When ordered Cs0.5K0.5Br (space group R-3m) is calculated with PET-MAD-S 1.6 (machine-learned potential), the volume is 42 Å³/atom. When In2PBi (space group P3m1) is calculated with GGA-PBEsol, the volume is 31 Å³/atom. When Ti3O (space group R-3c) is calculated with HSE06, the volume is 13 Å³/atom. Measurements on Ti3O (P-31c) find a volume of 13.72 Å³/atom (diffraction). We ran r2SCAN+D4 on Hg2Be3S4Se (space group R3m) and found that its volume is 19 Å³/atom. When Ca2AgAu (space group Amm2) is calculated with PET-OMAD-S (machine-learned potential), the volume is 25 Å³/atom. When Sn2Ge3SiN8 (space group R3m) is calculated with r²SCAN, the volume is 11 Å³/atom. When monoclinic NO2 (space group P21/c) (at 4 GPa) is calculated with r2SCAN+D3(BJ), the volume is 11 Å³/atom. Measurements on NO2 (P21/c) at ambient pressure find a volume of 13.54 Å³/atom (228 K, diffraction). When SnS (space group I41md) is calculated with CHGNet 0.3.0 (machine-learned potential), the volume is 25 Å³/atom. In the lab, SnS (Pnma) shows a volume of 24.31 Å³/atom (diffraction).